Computed values

H30Si14C6O25 (R-3, rhombohedral) by r²SCAN+rVV10 -> atomic volume 15.0 Å^3/atom
NaLiZr2S5 (C2/m) by r²SCAN+rVV10 -> atomic volume 21.3 Å^3/atom
Pb2SSe (R-3m, rhombohedral) by r²SCAN+rVV10 -> atomic volume 27.6 Å^3/atom
blue gold (AuIn2) by DFT-r2SCAN -> atomic volume 23.6 Å^3/atom [experiment: volume = 22.91 Å³/atom (diffraction)]